Simulation summary

CoNiSi4 (P4/mmm), neutral interstitial Si, under -1% of biaxial strain in the (001) plane, 24-atom cell by DFT-PBEsol → displacement d_max of the most displaced host atom 0.111 Å
InBi (P4/nmm) by WC → average DOS within approximately ±0.4 eV of the Fermi level 0.343 states/eV per atom
W3Ti2SiC6 (P-62m) by DFT (LDA) (remark: doubtful: it includes the strain energy of another functional's geometry) → formation energy -0.14 eV per atom
Ga3Al2P4As (Cm) by WC → hole eff. mass (directional harmonic avg.) 0.261 m_e
Ti2Pt2GeSi (P-4m2), under -0.75% of biaxial strain in the (001) plane by DFT-PBEsol → unit-cell edge length a 4.124 Å, c-axis length 5.941 Å
CdHgZn3S5 (R3m) by PET-OMat-S (machine-learned potential) → formation energy -0.61 eV per atom
HfNiSi (F-43m) by DFT-PBEsol → unit-cell edge length a 5.720 Å, D_calc 9.413 g/cc, average nearest-neighbor distance 2.477 Å, average distance from Si to its 4 nearest neighbors 2.477 Å
Th2SiGe (Pmc21) by PET-MAD-S 1.6 (machine-learned potential) → bulk modulus B0 93 GPa
ordered Ge0.75Si0.25O2 (Immm), neutral O vacancy (site 3 of 3), 36-atom cell, from the pure elements by DFT-PBE → formation energy 4.28 eV
ordered Hf0.5Zr0.5Se2 (P-3m1), Sb dopant on a Se site (next to 3 Hf), 1 in 16 by DFT (LDA) (remark: doubtful) → total spin moment per cell 0.203 Bohr magnetons, maximum local spin moment 0.043 Bohr magnetons
AlNi (P4/mmm) by DFT-PBE (remark: doubtful) → average volume per atom 12.1 Å³ per atom [experiment: AlNi (Pm-3m): volume = 11.96 Å³/atom (diffraction)]
TiSn2S6 (P-3m1), Sb dopant on a Ti site, 1 in 4 by vdW-DF2 (remark: doubtful: the moment doesn't fit the electron count, so bands are partly filled on this k-mesh) → total spin moment per cell 0.549 Bohr magnetons, maximum local spin moment 0.056 Bohr magnetons
Cu2GaAlO4 (C2/m) by MACE-MPA-0 (machine-learned potential) → average volume per atom 10.9 Å³ per atom
NaTaO3 (Cmcm), (100) surface, 10.8 Å film by MS2 → VBM depth below vacuum 7.18 eV
ScInAl2O6 (R3), neutral Al antisite on the Sc site, 40-atom cell by HSEsol → calculated max. energy gap near EF 4.851 eV, calculated ε(lowest unoccupied) − ε(highest occupied) 4.851 eV
Mg2CdZn2Te5 (Imm2), (010) face, 8.9 Å film by DFT-r2SCAN → conduction band minimum below the vacuum level 3.31 eV